Within r²SCAN+rVV10, Sc₄Sb₃S (Cmmm) is found to have a shear modulus of 48 GPa and an elastic modulus of 120 GPa.
CaSc2S4 (Pnma) was studied in r²SCAN+rVV10, where its shear modulus equals 42 GPa and its elastic modulus equals 107 GPa.
Ca₅Ge₃F (I4/mcm) was studied in DFT-r2SCAN, where its shear modulus equals 34 GPa and its elastic modulus equals 83 GPa.
LaMoO4 (P21/c) was studied in DFT-r2SCAN, where its shear modulus equals 23 GPa and its elastic modulus equals 61 GPa.
Within DFT-r2SCAN, Zr₃B₄ (Immm) is found to have a shear modulus of 169 GPa and an elastic modulus of 395 GPa.
Within r²SCAN+U, Ni2AuTeO6 (P1) is found to have a shear modulus of 48 GPa and an elastic modulus of 129 GPa.
Gd₂HgO₄ (P3̄m1) was studied in DFT-r2SCAN, where its shear modulus equals 18 GPa and its elastic modulus equals 52 GPa.
GeF₂ (P2₁2₁2₁) was studied in r²SCAN+rVV10, where its shear modulus equals 12 GPa and its elastic modulus equals 29 GPa.
Within DFT-r2SCAN, Sc₂Si₃ (Fdd2) is found to have a shear modulus of 55 GPa and an elastic modulus of 141 GPa.
Within r²SCAN+rVV10, kesterite-type Cu₂MgSnS₄ is found to have a shear modulus of 26 GPa and an elastic modulus of 71 GPa.
Ac5GeTe4 (I4/m) was studied in DFT-PBEsol, where its shear modulus equals 26 GPa and its elastic modulus equals 68 GPa.
Hf5TaC6 (C2/m) was studied in DFT-r2SCAN, where its shear modulus equals 211 GPa and its elastic modulus equals 498 GPa.
Within DFT-r2SCAN, TaNiP₂ (Pnma) is found to have a shear modulus of 110 GPa and an elastic modulus of 278 GPa.
CaNiGe₂ (Cmcm) was studied in DFT-r2SCAN, where its shear modulus equals 42 GPa and its elastic modulus equals 109 GPa.
YPdSn (Pnma) was studied in DFT-r2SCAN, where its shear modulus equals 42 GPa and its elastic modulus equals 111 GPa.
rocksalt TaC was studied in DFT-PBEsol, where its shear modulus equals 232 GPa and its elastic modulus equals 570 GPa. In experiments on it, the shear modulus is 220 GPa (B1, 300 K) and the Young's modulus is 560 GPa.
Within r²SCAN+U, LiFeF₃ (Cmc2₁) is found to have a shear modulus of 27 GPa and an elastic modulus of 72 GPa.
Within DFT-r2SCAN, NaAcS2 (I41/amd) is found to have a shear modulus of 24 GPa and an elastic modulus of 60 GPa.
Within DFT-r2SCAN, HfN (P6₃/mmc) is found to have a shear modulus of 190 GPa and an elastic modulus of 463 GPa. When HfN (Fm-3m) is measured, the shear modulus is 141 GPa (isotropic average). When HfN (rock salt, Fm-3m) is measured, the Young's modulus is 498 GPa (orientation average from single-crystal elastic constants).
Mg2Cu3Zn (R-3m) was studied in DFT-r2SCAN, where its shear modulus equals 44 GPa and its elastic modulus equals 116 GPa.
Within DFT-r2SCAN, BaSn₂P₂ (R3̄m) is found to have a shear modulus of 33 GPa and an elastic modulus of 79 GPa.
Within DFT-r2SCAN, Mn3Al2B2 (Cmmm) is found to have a shear modulus of 99 GPa and an elastic modulus of 232 GPa.
ScV2O6 (P-1) was studied in r²SCAN+U, where its shear modulus equals 71 GPa and its elastic modulus equals 182 GPa.
Within r²SCAN+U, VSbO₅ (C2/c) is found to have a shear modulus of 41 GPa and an elastic modulus of 100 GPa.
Within DFT-r2SCAN, ZrTi₂Ge (Cmcm) is found to have a shear modulus of 72 GPa and an elastic modulus of 182 GPa.
Within r²SCAN+U, ilmenite CdSnO₃ (R3̄) is found to have a shear modulus of 49 GPa and an elastic modulus of 134 GPa.
Within DFT-r2SCAN, Co₇Ge (Cmmm) is found to have a shear modulus of 80 GPa and an elastic modulus of 211 GPa.
Within r²SCAN+rVV10, LiCuAl₂Te₄ (I4̄) is found to have a shear modulus of 20 GPa and an elastic modulus of 52 GPa.
Within r²SCAN+rVV10, MgSeO₄ (Cmcm) is found to have a shear modulus of 49 GPa and an elastic modulus of 120 GPa.
Within DFT-r2SCAN, cubic perovskite KZnF₃ is found to have a shear modulus of 40 GPa and an elastic modulus of 103 GPa. In experiments on KZnF3 (Pm-3m), the shear modulus is 39.2 GPa (Voigt average of measured elastic constants).
Within DFT-r2SCAN, MgHfF₆ (R3̄) is found to have a shear modulus of 25 GPa and an elastic modulus of 43 GPa.
Within DFT-r2SCAN, MgAs₂ (I4₁22) is found to have a shear modulus of 20 GPa and an elastic modulus of 53 GPa.